Calculated properties

When rocksalt hafnium nitride (space group Fm-3m) is calculated with optB88-vdW, the single-crystal elastic constant C44 is 121.0 GPa, the Poisson's ratio (Voigt–Reuss–Hill average) is 0.256, the polycrystalline P-wave velocity is 5.936 km s⁻¹, the S-wave velocity of the polycrystalline material is 3.397 km s⁻¹ and the θ_D from the mean sound velocity is 496.6 K. Measurements on it find a C44 of 150 GPa (rock salt), a Poisson's ratio of 0.25 (cubic) and a Debye temperature of 421 K (calorimetric).

We ran PET-MAD-S 1.6 (machine-learned potential) on Al4C2Si (space group R3m) and found that its single-crystal elastic constant C44 is 18.19 GPa.

We ran PET-OMat-S (machine-learned potential) on Co6NbMo (space group P-6m2) and found that its single-crystal elastic constant C44 is 102.3 GPa.

When rock-salt NbC (space group Fm-3m) is calculated with PBEsol, the single-crystal elastic constant C44 is 178.3 GPa, the Poisson's ratio (Voigt–Reuss–Hill average) is 0.222, the polycrystalline P-wave velocity is 8.805 km s⁻¹, the S-wave velocity of the polycrystalline material is 5.266 km s⁻¹ and the θ_D from the mean sound velocity is 780.0 K. When it is measured, the C44 is 150 GPa (rock salt, single crystal), the Poisson's ratio is 0.21 (fcc) and the Debye temperature is 740 K (NaCl type, from elastic constants).

We ran SevenNet-0 (machine-learned potential) on ZnCd2MgO4 (space group P3m1) and found that its single-crystal elastic constant C44 is 19.63 GPa, its Poisson's ratio (Voigt–Reuss–Hill average) is 0.387, its polycrystalline P-wave velocity is 5.006 km s⁻¹, its S-wave velocity of the polycrystalline material is 2.148 km s⁻¹ and its θ_D from the mean sound velocity is 295.6 K.

When GaSi2VO8 (space group I-4m2) is calculated with SevenNet-l3i5 (machine-learned potential), the single-crystal elastic constant C44 is 51.97 GPa, the Poisson's ratio (Voigt–Reuss–Hill average) is 0.350, the polycrystalline P-wave velocity is 8.554 km s⁻¹, the S-wave velocity of the polycrystalline material is 4.107 km s⁻¹ and the θ_D from the mean sound velocity is 642.6 K.

We ran MACE-MPA-0 (machine-learned potential) on Nb5TaC6 (space group P-6) and found that its single-crystal elastic constant C44 is 78.93 GPa, its Poisson's ratio (Voigt–Reuss–Hill average) is 0.362, its polycrystalline P-wave velocity is 6.822 km s⁻¹, its S-wave velocity of the polycrystalline material is 3.169 km s⁻¹ and its θ_D from the mean sound velocity is 458.5 K.

We ran MACE-MPA-0 (machine-learned potential) on Nb2Hf3C5 (space group R-3m) and found that its single-crystal elastic constant C44 is 206.7 GPa, its Poisson's ratio (Voigt–Reuss–Hill average) is 0.232, its polycrystalline P-wave velocity is 7.165 km s⁻¹, its S-wave velocity of the polycrystalline material is 4.232 km s⁻¹ and its θ_D from the mean sound velocity is 608.4 K.

We ran PBEsol on Na (space group Im-3m) and found that its single-crystal elastic constant C44 is 6.32 GPa and its Poisson's ratio (Voigt–Reuss–Hill average) is 0.341. Experiment gives it a C44 of 4.2 GPa (cubic, single crystal, 298 K, adiabatic) and a Poisson's ratio of 0.315.

When zincblende copper(I) chloride is calculated with GFN1-xTB (tight binding), the single-crystal elastic constant C44 is 18.20 GPa, the Poisson's ratio (Voigt–Reuss–Hill average) is 0.401, the polycrystalline P-wave velocity is 4.412 km s⁻¹, the S-wave velocity of the polycrystalline material is 1.794 km s⁻¹ and the θ_D from the mean sound velocity is 219.5 K. When it is measured, the C44 is 15.7 GPa (cubic ZnS structure), the Poisson's ratio is 0.396 (zincblende, Hill average from single-crystal stiffnesses, ultrasonic pulse), the longitudinal speed of sound is 3.512 km/s (zincblende, Hill average from single-crystal stiffnesses, ultrasonic pulse), the transverse speed of sound is 1.456 km/s (zincblende, Hill average from single-crystal stiffnesses, ultrasonic pulse) and the Debye temperature is 179.3 K (calorimetric, heat capacity at 2-16 K extrapolated to 0 K).

We ran GFN1-xTB (tight binding) on SiGe (space group R-3m) and found that its single-crystal elastic constant C44 is 36.06 GPa, its Poisson's ratio (Voigt–Reuss–Hill average) is 0.281, its estimated Vickers hardness (empirical correlation) is 6.045 GPa, its polycrystalline P-wave velocity is 6.021 km s⁻¹, its S-wave velocity of the polycrystalline material is 3.320 km s⁻¹ and its θ_D from the mean sound velocity is 387.2 K.

When In3PAs2 (space group I-4m2) is calculated with PET-OMat-S (machine-learned potential), the single-crystal elastic constant C44 is 36.25 GPa, the Poisson's ratio (Voigt–Reuss–Hill average) is 0.272, the estimated Vickers hardness (empirical correlation) is 4.165 GPa, the polycrystalline P-wave velocity is 4.160 km s⁻¹, the S-wave velocity of the polycrystalline material is 2.328 km s⁻¹ and the θ_D from the mean sound velocity is 252.4 K.

We ran PET-OMat-S (machine-learned potential) on Hf6BSnSi (space group P-6) and found that its single-crystal elastic constant C44 is 88.60 GPa.

When wurtzite ZnTe (space group P63mc) is calculated with Stillinger-Weber (force field), the single-crystal elastic constant C44 is 18.49 GPa, the Poisson's ratio (Voigt–Reuss–Hill average) is 0.327, the polycrystalline P-wave velocity is 3.719 km s⁻¹, the S-wave velocity of the polycrystalline material is 1.888 km s⁻¹ and the θ_D from the mean sound velocity is 206.5 K. Measurements on ZnTe (F-43m) find a Poisson's ratio of 0.3 (isotropic average of measured elastic constants) and a longitudinal speed of sound of 3.8 km/s (298 K). Measurements on ZnTe (zincblende, F-43m) find a Debye temperature of 223 K (from elastic constants, low-temperature limit).

We ran LDA on dicobalt phosphide (Co2P) (space group Fm-3m) (on the lattice of Ir2P) and found that its single-crystal elastic constant C44 is 43.19 GPa, its maximum local spin moment is 0.000 Bohr magnetons, its Poisson's ratio (Voigt–Reuss–Hill average) is 0.155, its polycrystalline P-wave velocity is 4.873 km s⁻¹, its S-wave velocity of the polycrystalline material is 3.114 km s⁻¹ and its θ_D from the mean sound velocity is 423.5 K.

We ran PET-MAD-S 1.6 (machine-learned potential) on cesium hexafluorotitanate (Cs2TiF6) (space group P-3m1) (on the lattice of Tl2TiF6) and found that its single-crystal elastic constant C44 is 29.91 GPa, its Poisson's ratio (Voigt–Reuss–Hill average) is 0.308, its polycrystalline P-wave velocity is 4.312 km s⁻¹, its S-wave velocity of the polycrystalline material is 2.270 km s⁻¹ and its θ_D from the mean sound velocity is 299.5 K.

We ran PET-OMAD-S (machine-learned potential) on zinc silicon nitride (ZnSiN2) (space group R3m) and found that its single-crystal elastic constant C44 is 74.86 GPa, its Poisson's ratio (Voigt–Reuss–Hill average) is 0.284, its polycrystalline P-wave velocity is 7.938 km s⁻¹, its S-wave velocity of the polycrystalline material is 4.358 km s⁻¹ and its θ_D from the mean sound velocity is 661.3 K.

We ran PBE+D3(BJ) on manganese(II) chloride (MnCl2) (space group P42/nmc) (remark: not the ground state) and found that its single-crystal elastic constant C44 is 8.92 GPa and its maximum local spin moment is 4.302 Bohr magnetons.

When HfZrTiN3 (space group P-6m2) is calculated with PET-OMAD-S (machine-learned potential), the single-crystal elastic constant C44 is 120.1 GPa, the Poisson's ratio (Voigt–Reuss–Hill average) is 0.254, the polycrystalline P-wave velocity is 6.857 km s⁻¹, the S-wave velocity of the polycrystalline material is 3.937 km s⁻¹ and the θ_D from the mean sound velocity is 588.8 K.

When iron (Fe) (space group Fm-3m) is calculated with SCAN (remark: doubtful), the single-crystal elastic constant C44 is 320.5 GPa, the Drude plasma energy ħω_p averaged over directions is 8.485 eV, the direction-averaged ρλ is 3.166 10⁻¹⁶ Ω m², the Poisson's ratio (Voigt–Reuss–Hill average) is 0.245, the polycrystalline P-wave velocity is 8.232 km s⁻¹ and the S-wave velocity of the polycrystalline material is 4.782 km s⁻¹. When Fe (Im-3m) is measured, the plasma energy is 4.1 eV, the Poisson's ratio is 0.279 (polycrystal) and the transverse speed of sound is 3224 m/s, or 3.224 km/s (293 K). When Fe (phase not stated) is measured, the longitudinal speed of sound is 5950 m/s (polycrystal, 293 K, isotropic, unbounded solid).

We ran MACE-MPA-0 (machine-learned potential) on CuPt-ordered Ga2PAs (space group R3m) (on the lattice of Al2PAs) and found that its single-crystal elastic constant C44 is 36.67 GPa, its Poisson's ratio (Voigt–Reuss–Hill average) is 0.281, its polycrystalline P-wave velocity is 5.350 km s⁻¹, its S-wave velocity of the polycrystalline material is 2.955 km s⁻¹ and its θ_D from the mean sound velocity is 350.2 K.

When Ni2PtCo (space group R-3m) is calculated with PET-OMat-S (machine-learned potential), the single-crystal elastic constant C44 is 78.09 GPa, the Poisson's ratio (Voigt–Reuss–Hill average) is 0.300, the polycrystalline P-wave velocity is 5.223 km s⁻¹, the S-wave velocity of the polycrystalline material is 2.791 km s⁻¹ and the θ_D from the mean sound velocity is 401.9 K.

When Mg7S4Se3 (space group R3m) is calculated with PET-MAD-S 1.6+D3(BJ) (machine-learned potential), the single-crystal elastic constant C44 is 16.12 GPa.

We ran SevenNet-0 (machine-learned potential) on lithium bismuthate (LiBiO3) (space group R-3c) and found that its single-crystal elastic constant C44 is 59.06 GPa, its Poisson's ratio (Voigt–Reuss–Hill average) is 0.278, its polycrystalline P-wave velocity is 4.915 km s⁻¹, its S-wave velocity of the polycrystalline material is 2.727 km s⁻¹ and its θ_D from the mean sound velocity is 387.8 K.